{"formula": "Bi₂GeO₅", "sg": "Cmc2₁", "xc": "HSE06 with spin-orbit coupling", "HSE06+SOC band gap [eV]": 3.43, "HSE06 spin splitting at the valence band maximum [meV]": 0.000, "linear-in-k spin-splitting parameter of the valence band edge from HSE06 [eV Å]": 0.09, "HSE06 Rashba fraction of the VBM spin texture [%]": 64, "single-axis spin fraction at the valence band edge in HSE06 [%]": 98, "overall uniaxial spin fraction at the valence band maximum in HSE06 [%]": 98, "measured": "Bi2GeO5 (orthorhombic, Cmc21): optical gap = 3.35 eV (powder, nanostructure, from absorption edge near 370 nm, nanosheet microflowers, UV-vis diffuse reflectance)"}
{"formula": "ZnInGeAs₃", "sg": "Cm", "xc": "HSE06 with spin-orbit coupling", "HSE06+SOC band gap [eV]": 0.24, "HSE06 spin splitting at the valence band maximum [meV]": 0.000, "linear-in-k spin-splitting parameter of the valence band edge from HSE06 [eV Å]": 0.13, "HSE06 Rashba fraction of the VBM spin texture [%]": 77, "single-axis spin fraction at the valence band edge in HSE06 [%]": 72, "overall uniaxial spin fraction at the valence band maximum in HSE06 [%]": 67}
{"formula": "Mg₃SbN", "sg": "Pm-3m", "xc": "HSE06 with spin-orbit coupling", "HSE06+SOC band gap [eV]": 1.25, "split-off energy Δ0 at the valence-band maximum in HSE06 [eV]": 0.517, "HSE06 spin splitting at the valence band maximum [meV]": 0.000, "linear-in-k spin-splitting parameter of the valence band edge from HSE06 [eV Å]": 0.00, "HSE06 Rashba fraction of the VBM spin texture [%]": 0.00, "HSE06 spin splitting at the conduction band minimum [meV]": 0.000, "measured": "Mg3SbN (Pm-3m): smallest direct gap = 1.3 eV (film, 295 K, optical absorption onset)"}
{"formula": "Ca₃GeO", "sg": "Pnma", "xc": "HSE06 with spin-orbit coupling", "HSE06+SOC band gap [eV]": 0.63, "split-off energy Δ0 at the valence-band maximum in HSE06 [eV]": 0.168, "HSE06 spin splitting at the valence band maximum [meV]": 0.000, "linear-in-k spin-splitting parameter of the valence band edge from HSE06 [eV Å]": 0.00, "HSE06 Rashba fraction of the VBM spin texture [%]": 0.00, "HSE06 spin splitting at the conduction band minimum [meV]": 0.000, "measured": "Ca3GeO (Imma): band gap = 0.8 eV (powder, diffuse reflectance)"}